First-principles data

With DFT-PBEsol, we obtain for ordered Hf0.5Ti0.5CrN2 in P2/m, no. 10 an average DOS within approximately ±0.2 eV of the Fermi level of 0.250 states/eV per atom, a spin polarisation near the Fermi level of -68.29 % and a maximum local spin moment of 2.240 μ_B. Calculations on Ru5Ni in P-6m2, no. 187 with DFT-PBEsol yield an average DOS within approximately ±0.2 eV of the Fermi level of 1.006 states/eV per atom. With rVV10, we obtain for WP in P-6m2, no. 187 (-2% strain applied along the [11-20] axis) an average DOS within approximately ±0.2 eV of the Fermi level of 0.402 states/eV per atom, an average Fermi velocity of 6.517 10⁵ m/s, a strain energy per atom of 5.297 meV/atom and a longitudinal stress in uniaxial tension (+) or compression (−) of -5.717 GPa. With DFT-PBEsol, we obtain for PtCoNiSi6 in I4mm, no. 107 (pressurized to 6 GPa) an average DOS within approximately ±0.2 eV of the Fermi level of 0.132 states/eV per atom. With r2SCAN+rVV10, we obtain for Ag3Hg in Pm-3m, no. 221 an average DOS within approximately ±0.2 eV of the Fermi level of 0.248 states/eV per atom, an average Fermi velocity of 13.75 10⁵ m/s, a G_Hill of 26.43 GPa, a Young's modulus (Voigt–Reuss–Hill average) of 73.02 GPa, an elastic stiffness c11 of 121.9 GPa and an elastic stiffness c12 of 93.34 GPa. With DFT-PBE, we obtain for RhPtCuAl in F-43m, no. 216 (pressurized to 3 GPa) an average DOS within approximately ±0.2 eV of the Fermi level of 0.738 states/eV per atom and an average Fermi velocity of 3.778 10⁵ m/s. With PBE+D3(BJ), we obtain for CuYTe2 in P-4m2, no. 115 (remark: doubtful) an average DOS within approximately ±0.2 eV of the Fermi level of 0.043 states/eV per atom. With DFT-PBEsol, we obtain for MnFeNi6 in P4/mmm, no. 123 (+2.4% equibiaxial strain in (110), other strain components zero) an average DOS within approximately ±0.2 eV of the Fermi level of 0.757 states/eV per atom, a spin polarisation near the Fermi level of -43.59 % and a maximum local spin moment of 3.478 μ_B. With DFT-PBE, we obtain for half-Heusler MnPdSb an average DOS within approximately ±0.2 eV of the Fermi level of 0.317 states/eV per atom, an average Fermi velocity of 7.575 10⁵ m/s, a spin polarisation near the Fermi level of 40.65 % and a maximum local spin moment of 4.224 μ_B. In experiments on it, the ordered moment is 3.95 μB (for Mn, XMCD sum rules). With DFT-PBE, we obtain for TaNb2N3 in Immm, no. 71 an average DOS within approximately ±0.2 eV of the Fermi level of 0.483 states/eV per atom. With DFT-PBEsol, we obtain for ordered Hf0.25Zr0.25Ti0.5Si in Pm, no. 6 (-0.5% biaxial strain parallel to (001)) an average DOS within approximately ±0.2 eV of the Fermi level of 0.300 states/eV per atom. Calculations on Zr2FeCu3 in R-3m with DFT-PBEsol (remark: doubtful) yield an average DOS within approximately ±0.2 eV of the Fermi level of 0.888 states/eV per atom. Calculations on TaNb3VN5 in R3m, no. 160 (pressurized to 4 GPa) with optB88-vdW yield an average DOS within approximately ±0.2 eV of the Fermi level of 0.567 states/eV per atom. Calculations on Ti2HfCN2 in Imm2, no. 44 (+1% strain applied along the [100] axis) with DFT-PBE yield an average DOS within approximately ±0.2 eV of the Fermi level of 0.364 states/eV per atom. With DFT-PBEsol, we obtain for ThGe2 in I41/amd, no. 141 an average DOS within approximately ±0.2 eV of the Fermi level of 0.578 states/eV per atom. With optB88-vdW, we obtain for rock-salt VC in Fm-3m an average DOS within approximately ±0.2 eV of the Fermi level of 0.587 states/eV per atom and an average Fermi velocity of 4.497 10⁵ m/s.